Computed values

DFT (LDA) predicts that a neutral Pd antisite on the Se site in PdTeSe [P3m1] (27-atom simulation cell, with respect to the elemental phases) (remark: doubtful) has a formation energy of 0.5 eV.
HSEsol predicts that a film, in (001) orientation, of Pt2GeSi (thickness t ≈ 11 Å (ordered-cell indices)) has a calculated band-gap energy of 0.0 eV.
DFT-HSE06 gives the (010) facet of Ge2BiSbTe5 [Cm] (film 12.3 angstroms in thickness) (remark: doubtful: the k-mesh, or the interpolation on it, may be too coarse) an E_vac − E_VBM of 5.1 eV.
HSEsol gives the (010) facet of Al5PAs3Sb [Imm2] (film 6.1 angstroms in thickness) (remark: doubtful: the cell's symmetry or starting geometry may have kept it from a lower structure) a calculated lowest direct bandgap of 0.859 eV.
DFT-r2SCAN predicts that the (010) facet of titanium monosilicide [Cmmm] (film 10.5 angstroms in thickness) has a surface formation energy of 1.2 J m⁻².
DFT-PBEsol predicts that a Cd substitutional on Ga (site 2 of 3) in gallium aluminum antimonide (Ga3Al2Sb5) [Cm] (1 out of 9) has a cell length a of 7.546 Å, a cell length b of 4.363 Å, a cell parameter along the c axis of 17.86 Å, an average of the 4 shortest interatomic distances from the doping site of 2.749 Å and a ΔV/V (per-atom volumes) of 0.856 %.
DFT-r2SCAN predicts that the (11-20) surface of HfWN2 [P-6m2] (4.4 Å film) has an electronic density of states near the Fermi level (within about 0.2 eV) of 0.776 states/eV per atom.
DFT-PBE gives a Pb substitutional on Bi in lanthanum bismuth oxide (LaBiO3) [R3c] (1 out of 6) a total spin magnetic moment of the cell of 1 Bohr magnetons and a maximum local spin moment of 0.214 Bohr magnetons.
DFT-PBEsol gives chalcopyrite copper gallium diselenide a volume per atom of 21 Å^3/atom. In the lab, it shows a volume of 21.76 Å³/atom (293 K, diffraction).
MACE-MPA-0 (machine-learned potential) gives Zr4CN3 [Pm-3m] a volume per atom of 12 Å^3/atom.
PET-OMAD-S (machine-learned potential) predicts that Cs2Au2Br3Cl3 [Fmm2] has a VRH shear modulus G of 7.12 GPa, an aggregate Young's modulus Y (VRH) of 18.18 GPa, a Poisson's ratio νH in the Hill approximation of 0.277, a longitudinal wave velocity of the polycrystalline aggregate of 2.064 km s⁻¹, a transverse sound velocity vt of the polycrystalline aggregate of 1.146 km s⁻¹ and a ΘD (elastic) of 121.2 K.
SevenNet-l3i5 (machine-learned potential) gives titanium zirconium tin oxide (Ti2ZrSnO8) [I-4] (remark: doubtful: the cell and its end members may not have kept one structure) an enthalpy of mixing ΔH_mix from the I41/a end members TiZrO4 and TiSnO4 of 2.378 meV atom⁻¹.
DFT-PBEsol predicts that a Sr substitutional on Na in C15 NaPt2 [Fd-3m] (1 out of 8) has an electronic density of states near the Fermi level (within about 0.4 eV) of 0.379 states/eV per atom.
PET-OMat-S (machine-learned potential) gives the (100) surface of Si3C [Pmn21] (8.4 Å film) a surface formation energy of 1.3 J m⁻².
DFT-PBE predicts that the (100) facet of tungsten titanium oxide (WTiO4) [I-4m2] (film 5.9 angstroms in thickness) has an electronic density of states near the Fermi level (within about 0.2 eV) of 0.557 states/eV per atom.
DFT-PBEsol predicts that potassium manganese oxide (K6MnO4) [P6_3mc] has a maximum local spin moment of 3.553 Bohr magnetons.